TaNb2N3 (space group Immm), at 2 GPa | PBEsol | density of states within about 0.2 eV of the Fermi level 0.458 states/eV per atom
Ta2NbCN2 (space group Pm) | PBEsol | density of states within about 0.2 eV of the Fermi level 0.223 states/eV per atom
ZnSnO3 (space group C2/m) | MACE-MPA-0+D3(BJ) (machine-learned potential) | volume 13 Å³/atom
Pb2SnTiO6 (space group Amm2) | PBEsol | lattice constant a 3.995 Å | lattice constant b 7.966 Å | lattice constant c 8.235 Å | density 8.579 g/cm³ | mean distance to the nearest neighbour 2.045 Å | shortest distance from Ti to its first shell of neighbours 1.791 Å
α-quartz SiO2 (space group P3221), +3.6% biaxial strain in the (0001) plane, other dimensions held | PBEsol | mean distance to the nearest neighbour 1.622 Å | shortest distance from O to its first shell of neighbours 1.622 Å | longest distance from O to its first shell of neighbours 1.624 Å
wurtzite ZnO (space group P63mc), at 8 GPa | PET-OMAD-S (machine-learned potential) | volume 11 Å³/atom; vs expt.: ZnO (P63mc) at ambient pressure: volume = 11.90 Å³/atom (293 K, diffraction)
Ge3C (space group P3m1), at 8 GPa | LDA | density of states within about 0.2 eV of the Fermi level 0.196 states/eV per atom
Zr5SiN8 (space group I-4) | PBE | density 5.201 g/cm³ | mean distance to the nearest neighbour 1.938 Å | lattice constant a 7.505 Å | lattice constant c 6.760 Å | mean distance from the Zr site to its 4 nearest neighbours 2.121 Å
CsMn2P2 (space group I4/mmm) | PBEsol (remark: doubtful: the run may have ended in a false, metastable or unconverged electronic or spin state) | energy of formation -0.5 eV/atom
Lu2CoRu5B4 (space group Cmmm), -1% biaxial strain in the (010) plane | PBEsol | longest distance from Co to its first shell of neighbours 2.087 Å | strain normal to the (010) plane 0.949 %
BiIn2GaO6 (space group R3) | PBE | bulk modulus 131 GPa
TiCoAl2 (space group Fm-3m) | PBE (remark: doubtful: the cell is unstable against strain in DFT) | elastic constant C11 111.2 GPa | elastic constant C12 139.3 GPa | elastic constant C44 41.43 GPa